{"formula": "tetragonal KNiGe", "sg": "P4/nmm, #129", "xc": "r2SCAN+rVV10", "theoretical band gap [eV]": 0.0}
{"formula": "Cl–Si–NH–Si–CH3 dimers at +1% strain", "xc": "DFT-PBE", "strain and crowding energy [eV per dimer]": 0.60, "ionisation energy [eV]": 4.38}
{"formula": "CsBaRu4P4", "sg": "P4/mmm", "xc": "DFT-PBE", "formation energy [eV/atom]": -0.8}
{"formula": "BaCu4As2", "sg": "R-3m", "case": "(10-14) surface", "xc": "DFT-r2SCAN", "surface energy [J/m2]": 0.7}
{"formula": "NaScPd2", "sg": "Fm-3m", "xc": "DFT-PBE", "volume [Å³/atom]": 18}
{"formula": "α-quartz-type gallium(III) arsenate", "xc": "DFT-r2SCAN", "volume [Å³/atom]": 14, "expt.": "volume = 13.61 Å³/atom (173 K, diffraction)"}
{"formula": "monoclinic U2Mo3Ge4", "sg": "P21/c, #14", "xc": "DFT-r2SCAN", "formation energy [eV/atom]": -0.3}
{"formula": "tetragonal K4InCl5", "sg": "I4/m, #87", "xc": "r2SCAN+rVV10", "density [g/cm³]": 2.44, "energy above competing phases [meV/atom]": 31, "cohesive energy [eV/atom]": 3.30}
{"formula": "tetragonal TaSiSe", "sg": "P4/nmm, #129", "xc": "DFT-r2SCAN", "volume [Å³/atom]": 19}
{"formula": "tetragonal Sr2MnSbO6", "sg": "I4/m, #87", "case": "neutral oxygen vacancy (VO)", "xc": "r2SCAN+U", "change of the net moment by a vacancy [μB]": 2}
{"formula": "fcc lanthanum metal", "xc": "DFT-PBE", "density [g/cm³]": 6.26, "energy above competing phases [meV/atom]": 6, "cohesive energy [eV/atom]": 4.23, "states at Fermi level [per eV per atom]": 2.15, "expt.": "density = 6.17 g/cm³ (β (cubic)); La (P63/mmc): cohesive energy = 103 kcal/mol"}
{"formula": "alpha-ThC2", "sg": "C2/c", "xc": "r2SCAN+rVV10", "volume [Å³/atom]": 16, "expt.": "volume = 14.69 Å³/atom (diffraction)"}